| Formula | Symmetry | Case | Functional | Remark | Result | expt. |
|---|---|---|---|---|---|---|
| NiTiO₃ | R32 | R32 order with 88% unlike pairs | rigid-ion Morse (force field) | not the ground state | volume 10.2 Å³/atom | NiTiO3 (R-3): volume 10.08 Å³/atom (diffraction) |
| Sr3Ga3Ge2TaO14 | P321 | +1% biaxial strain in the (0001) plane | r2SCAN | - | energy relative to the unstrained cell 1.381 meV/atom; mean in-plane stress, positive in tension 1.592 GPa | - |
| Ba₂CuFeO₃S | P4/nmm | -3.6% biaxial strain in the (100) plane | r2SCAN | - | lattice constant c 15.92 Å; density 6.170 g/cm³; mean distance to the nearest neighbour 2.217 Å; shortest distance from O to its first shell of neighbours 1.878 Å; longest distance from O to its first shell of neighbours 2.091 Å; strain normal to the (100) plane 3.433 % | - |
| Mn7NiN2 | P4/mmm | - | MACE-MPA-0 (machine-learned potential) | without LO-TO splitting | highest zone-center phonon frequency 672 cm-1 | - |
| C6Al2Cl10N2S4 | P-1 | at 1 GPa | BEEF-vdW | - | computed band gap 0.83 eV | - |
| CdSn₃O₄ | I4mm | - | r²SCAN+D3(BJ) | - | hole mass (harmonic mean over directions) 0.661 m_e | - |
| Tl2WBr6 | Fm-3m | - | MACE-MPA-0 (machine-learned potential) | - | formation energy -0.81 eV/atom | - |
| InGaSe₃ | P6₃/mmc | on the lattice of InGaS3 | LDA | - | density of states within about 0.2 eV of the Fermi level 0.047 states/eV per atom | - |
| Mg2Zn5O7 | Imm2 | Imm2 order with 29% unlike pairs | PBEsol | - | formation energy -1.83 eV/atom | - |
| MgCd4O5 | I4/m | - | r2SCAN | - | volume 12.5 Å³/atom | - |
| HfZrTiPtS₈ | P2/m | - | rev-vdW-DF2 | - | median energy of the optical transitions 2.571 eV | - |
| LiOsP2O6 | R3m | - | PBEsol | - | formation energy -1.35 eV/atom | - |
| Ag₄CuAuNb₂Te₈ | I4̄m2 | at 4.5 GPa | r2SCAN | - | computed band gap 1.03 eV | - |
| Co₂Ni₃PtGe₆ | Pm | - | r2SCAN | - | density of states within about 0.4 eV of the Fermi level 0.324 states/eV per atom | - |
| Ni₃Sb | I4/mmm | - | PET-OMat-S (machine-learned potential) | - | formation energy -0.12 eV/atom | Ni3Sb (δ, Pmmn): formation enthalpy -75.3 kJ/mol |
| CuBS2 | P21 | +0.75% uniaxial strain along [001] | HSE06 | - | volume 16.3 Å³/atom | - |